Compound  Symmetry  System  Functional  Remark  Cell volume per atom [Å³ per atom]  lab value
Sn2GeSi3N8  Pm  +0.5% biaxial strain in the (001) plane  PET-OMAD-S (machine-learned potential)  -  12.7  -
NaMn2InTe4  I-42m  +3% uniaxial strain along [110]  SevenNet-l3i5+D3(BJ) (machine-learned potential)  -  33.5  -
Fe5Ni3  Cmmm  biaxial ε∥ = +2.4%, (100) plane  LDA  doubtful  10.5  -
Pt2SeTe3  P1  -  rev-vdW-DF2  -  24.8  -
Zn2TiSiO6  R3  -  MACE-MPA-0 (machine-learned potential)  -  9.7  -
NiCuSbAs  P3m1  -  PBEsol  -  16.4  -
Pb2ZrTiO6  P4/mbm  -  SevenNet-0+D3(BJ) (machine-learned potential)  -  13.3  -
NbPBr  P-6m2  -  PBE+D3(BJ)  -  19.3  -
SnGeN2  Ima2  -  PBEsol  -  13.8  -
TaPtS4  P2/m  under 0.5 GPa  optB88-vdW  -  20.0  -
TaNbO5  P2_1/m  biaxial ε∥ = -1.5%, (001) plane  PBE  -  13.8  -
Li3Au  Fm-3m  -  r²SCAN+D4  -  15.0  volume = 15.64 Å³/atom (diffraction)
Bi2Te3  R-3m  biaxial ε∥ = +1.5%, (0001) plane  LDA  -  33.6  unstrained Bi2Te3 (R-3m): volume = 33.87 Å³/atom (diffraction)
SmMn2Si2  I4/mmm  -  PET-OMat-S (machine-learned potential)  -  16.1  -
Sc2Ge2Se5  P-3m1  -  rev-vdW-DF2  -  23.5  -
GaHfP2F  P-6m2  -  PET-MAD-S 1.6 (machine-learned potential)  -  18.8  -
MgCd2Zn2S5  R3m  under 6 GPa  PBE  -  21.1  -
face-centered cubic Mo  -  -  PBE  -  16.1  Mo (Im-3m): volume = 15.58 Å³/atom (diffraction)
Ga2SeS  R3m  -  PET-OMat-S+D3(BJ) (machine-learned potential)  -  23.0  -
Cs3TaO8  I-42m  -  PET-OMat-S (machine-learned potential)  -  20.0  -
InS  P63mc  -  MACE-MPA-0 (machine-learned potential)  -  28.0  InS (Pnnm): volume = 23.29 Å³/atom (diffraction)
ε-TaN  P-62m  biaxial ε∥ = +3%, (0001) plane  PBEsol  -  11.8  unstrained TaN (P-62m): volume = 11.34 Å³/atom (diffraction)
InGaAlN3  Cm  Cm configuration, 57% heteroatomic pairs  PBEsol  -  12.3  -
Hg2SSe  P3m1  under uniaxial strain of +1.5% in the [0001] direction  PET-MAD-S 1.6 (machine-learned potential)  -  28.1  -
MgZnIn4O8  F-43m  -  PW91  -  13.4  -
TiHfCN  P4/mmm  under uniaxial strain of +1.6% in the [001] direction  r2SCAN  -  11.2  -
HfW3Mo2N6  C2/m  at 6 GPa  PBE  -  10.3  -
NaLaHfNbO6  F-43m  -  SevenNet-0 (machine-learned potential)  -  13.6  -
In2Ge2O7  Fd-3m  under uniaxial strain of +1.2% in the [111] direction  MACE-MPA-0 (machine-learned potential)  -  11.0  unstrained In2Ge2O7 (C2/m): volume = 12.54 Å³/atom (diffraction)
Ag5Cu2Sn5  P3m1  -  rev-vdW-DF2  -  20.4  -
CaPd5  P6/mmm  -  LDA  -  17.0  volume = 16.15 Å³/atom (diffraction)
AlP  P-6m2  -  PET-OMAD-S (machine-learned potential)  -  16.5  -